First-principles data

Calculations on Ga5BAs6 (P3m1, No. 156) ((10-10) in-plane biaxial strain of -3%) with GGA-PBEsol yield a mean in-plane stress, positive in tension of -5.066 GPa.

Calculations on disilver carbonate (Ag2CO3) (P2_1/m, No. 11) (under uniaxial strain of -2.4% in the [010] direction) with GGA-PBEsol yield a computed smallest direct gap of 1.181 eV.

Calculations on BiSc2F9 (Cmmm, No. 65) with PET-MAD-S 1.6 (machine-learned potential) yield a lowest optical phonon at the zone centre (negative if imaginary) of -147.5 cm⁻¹.

With WC, we obtain for lead zirconate titanate 50/50 (Pb2ZrTiO6) (P4/mmm, No. 123) (remark: doubtful) a hole mass (harmonic mean over directions) of 0.455 m_e.

In experiments on Al (Fm-3m), a = 4.04 Å and the density is 2.7 g/cm³ (cubic, 293 K). With GGA-PBE, we obtain for α-aluminium a lattice constant a of 4.039 Å, a density of 2.721 g/cm³ and a mean distance to the nearest neighbour of 2.856 Å.

Calculations on Cs2CdHgF6 (Fm-3m, No. 225) with WC yield a volume of 18.5 Å³/atom.

With r²SCAN, we obtain for Mn2AlAs3 (P-6m2) a density of states within about 0.2 eV of the Fermi level of 0.360 states/eV per atom, a spin polarisation near the Fermi level of 8.74 % and a largest spin moment on one atom of 3.499 μB.

With GGA-PBEsol, we obtain for cadmium selenite (CdSeO3) (Pnma, No. 62) ((010) in-plane biaxial strain of +0.8%) a longest distance from Se to its first shell of neighbours of 1.740 Å and a strain normal to the (010) plane of -0.987 %.

Calculations on WIr3O8 (Cmmm) with GGA-PBEsol yield a density of states within about 0.4 eV of the Fermi level of 0.439 states/eV per atom.

In experiments on CO2 (Pa-3), the volume is 14.82 Å³/atom (150 K, diffraction). With r2SCAN+D3(BJ), we obtain for carbon dioxide (CO2) (P6_322, No. 182) a volume of 8.6 Å³/atom.

With DFT-LDA, we obtain for VMoS3Se (P3m1, No. 156) (remark: doubtful: it includes the strain energy of another functional's geometry) a formation energy of -1.13 eV/atom.

Calculations on Si2Ge5C (P3m1, No. 156) with GGA-PBEsol yield a density of states within about 0.2 eV of the Fermi level of 0.092 states/eV per atom.

Calculations on LiAg7 (Fm-3m) with GGA-PBE yield a volume of 17.5 Å³/atom.

Calculations on marcasite-type nickel diantimonide ((010) in-plane biaxial strain of -1.6%) with GGA-PBEsol (remark: without LO-TO splitting) yield a highest zone-center phonon frequency of 251 cm-1.

In the lab, RuMnCoSi (alloy, Fm-3m) shows a saturation moment per atom of 0.98 μB (3 K, vibrating sample magnetometry). With GGA-PBE, we obtain for RuMnCoSi (F-43m, No. 216) a net magnetic moment of 1.00 μB/atom.

Measurements on ZnO (P63mc) find a band gap of 3.4 eV (298 K). With PBE+D3, we obtain for zinc monoxide (ZnO) (P4_2/mnm, No. 136) a computed band gap of 0.77 eV.